NbIr3 (space group Pm-3m) was studied in AM05, where its volume per atom equals 14.6 Å^3/atom. Measurements on NbIr3 (Pm-3m) find a volume of 14.72 Å³/atom (diffraction).

GeBiSe3 (space group R-3) was studied in rVV10, where its volume per atom equals 28.6 Å^3/atom.

Within r2SCAN, orthorhombic GaNbO₄ (gallium niobate) (space group Cmcm) is found to have a volume per atom of 12.5 Å^3/atom. Measurements on GaNbO4 (C2) find a volume of 12.59 Å³/atom (diffraction).

Cu2MgSiSeTe3 (space group Cm) was studied in PBEsol, where its volume per atom equals 25.7 Å^3/atom.

Within LDA, tetragonal CdHgO₂ (cadmium mercury oxide) (space group P4/mmm) is found to have a volume per atom of 13.1 Å^3/atom. In the lab, CdHgO2 (C2/m) shows a volume of 15.04 Å³/atom (diffraction).

tetragonal Al2 As1 Ga1 P2 (space group I4̄m2) was studied in PBEsol+D3(BJ), where its volume per atom equals 20.8 Å^3/atom.

Within rMS-RPBEl, MgNbRuNi (space group F-43m) is found to have a volume per atom of 14.7 Å^3/atom.

Within vdW-DF-C09, orthorhombic NbO₂F (niobium dioxyfluoride) (space group Imma) is found to have a volume per atom of 15.3 Å^3/atom.